Calculated properties

| crystal | symmetry | case | functional | remark | result | measured |
|---|---|---|---|---|---|---|
| rock-salt CaO | - | - | r2SCAN | - | formation energy per atom -3.25 eV atom⁻¹ | formation enthalpy = -635.5 kJ/mol (cubic, 293 K) |
| monoclinic CoO₂Zn | Cm | - | MACE-MPA-0 (machine-learned potential) | - | atomic volume 12.4 A^3/atom | - |
| CuAu-ordered GaP₀.₅As₀.₅ | - | - | HSE06 | - | theoretical Eg 1.50 eV | GaP0.5As0.5 (alloy, F-43m): band gap = 2.0 eV (300 K) |
| tetragonal O₆Pb₂SnTi | I4mm | - | PBEsol | - | formation energy per atom -1.94 eV atom⁻¹ | - |
| AlAg3 | Pm-3m | - | PET-OMat-S (machine-learned potential) | - | formation energy per atom -0.06 eV atom⁻¹ | - |
| PtSb2 | Pa-3 | on the lattice of AuSb2 | r2SCAN | doubtful | D(E) averaged from about 0.4 eV below to about 0.4 eV above EF 0.188 states/eV per atom | - |
| Al3N2P | P3m1 | on the lattice of Ga3N2P | PBEsol | doubtful: the result may have an error that comes from the set-up or the analysis | average distance from the Al site to its first coordination shell 2.058 Å | - |
| PtPdGeSi | Pmc21 | - | PBE | - | D(E) averaged from about 0.2 eV below to about 0.2 eV above EF 0.256 states/eV per atom | - |
| trigonal Bi₃SeTe₂ | P3m1 | - | GFN1-xTB (tight binding) | without LO-TO splitting | highest Γ-point phonon frequency 204 1/cm | - |
| CdPbS2 | P4/mmm | at 2 GPa | PBEsol+D3(BJ) | - | D(E) averaged from about 0.2 eV below to about 0.2 eV above EF 0.145 states/eV per atom | - |
| orthorhombic Ge₂O₆Sn | C222 | on the lattice of SnSi2O6 | LDA | - | electron effective mass m* 1.08 m_e | - |
| orthorhombic P | Cmce | at 0.5 GPa | PBE+D3(BJ) | - | atomic volume 17.3 A^3/atom | P (Cmce) at ambient pressure: volume = 19.03 Å³/atom (293 K, diffraction) |
| rutile O₂Ti | - | +3.6% shear strain between [110] and [001] | PBEsol | without LO-TO splitting | highest Γ-point phonon frequency 797 1/cm | unstrained O2Ti (rutile, P42/mnm): highest zone-centre phonon = 826 cm⁻¹ (Raman-active B2g mode) |
| tetragonal Hg₃SeTe₂ | I4̄m2 | - | SevenNet-0 (machine-learned potential) | - | atomic volume 35.0 A^3/atom | - |
| tetragonal ordered Al₀.₅Ga₀.₅As | P4̄m2 | - | HSE06@PBE | - | theoretical smallest direct gap 1.886 eV | - |
| tetragonal AlCrNi₆ | P4/mmm | - | PBE | - | formation energy per atom -0.23 eV atom⁻¹ | - |